According to PBEsol, MgTaPtAu (space group P4/nmm) has an average volume per atom of 16.5 A^3/atom.
According to r2SCAN, CmPt2 (space group Fd-3m) has an average volume per atom of 19.1 A^3/atom.
According to r2SCAN+D3(BJ), C6H14Se5 (space group C2) (at 3 gigapascals) has an average volume per atom of 10.7 A^3/atom.
At the HSE06+D3 level, C14H12Cl6Si2 (space group P-1) (at 0.5 gigapascals) shows an average volume per atom of 13.0 A^3/atom. Experimentally, C14H12Cl6Si2 (P-1) at ambient pressure has a volume of 13.78 Å³/atom (293 K, diffraction).
According to optB88-vdW, 2H-tantalum disulfide (space group P63/mmc) has an average volume per atom of 19.7 A^3/atom. In the lab, it shows a volume of 19.18 Å³/atom (diffraction).
At the EAM (force field) level, fcc silver shows an average volume per atom of 17.1 A^3/atom. Measurements on it find a volume of 17.05 Å³/atom (293 K, diffraction).
According to PBEsol, HfTi2Cr2N5 (space group R-3m) (remark: not the ground state) has an average volume per atom of 9.4 A^3/atom.
According to r2SCAN, Mg4SSe2Te (space group Ama2) has an average volume per atom of 26.9 A^3/atom.
At the PET-MAD-S 1.6 (machine-learned potential) level, Ta5Pd2 (space group I4/mmm) (uniaxially strained by +2.4% along [100]) shows an average volume per atom of 17.2 A^3/atom.
According to r2SCAN, CaCuZn2Se4 (space group I-42m) has an average volume per atom of 24.9 A^3/atom.
At the PBEsol level, Ti3Mo5 (space group P4/mmm) shows an average volume per atom of 15.3 A^3/atom.
According to PET-OMat-S (machine-learned potential), CaCdPH (space group P63mc) (-2% (0001) biaxial strain) has an average volume per atom of 18.9 A^3/atom.
According to PBEsol, Hf3Nb2Pt (space group Cmmm) has an average volume per atom of 18.6 A^3/atom.
At the rev-vdW-DF2 level, HfZrW2Se2Te6 (space group Pm) shows an average volume per atom of 25.6 A^3/atom.
At the PBEsol level, Zr2WCr2Mo (space group C2/m) shows an average volume per atom of 16.3 A^3/atom.
At the PBEsol level, VFe2C (space group Pna21) shows an average volume per atom of 9.3 A^3/atom.
At the r2SCAN level, BaLaCuS2Se (space group Cmcm) (+1.5% (100) biaxial strain) shows an average volume per atom of 27.3 A^3/atom.
According to PBEsol, Fe6TlSn (space group P4/mmm) (without spin polarization) has an average volume per atom of 12.4 A^3/atom.
At the r2SCAN level, Cs2InBiI6 (space group Fm-3m) shows an average volume per atom of 49.7 A^3/atom.
At the PBEsol level, SnC9Si2 (space group P-4m2) (uniaxially strained by +2.4% along [110]) shows an average volume per atom of 8.7 A^3/atom.
According to PBEsol, MnFe3 (space group Fm-3m) has an average volume per atom of 10.7 A^3/atom.
According to PBEsol, Au2HgGeS4 (space group Pmn21) has an average volume per atom of 22.4 A^3/atom.
According to rVV10, TiSnS4 (space group P2/m) has an average volume per atom of 21.7 A^3/atom.
At the PET-MAD-S 1.6 (machine-learned potential) level, W2MoSiC4 (space group P3m1) (ordered P3m1 structure with 40% unlike-atom pairs) shows an average volume per atom of 12.0 A^3/atom.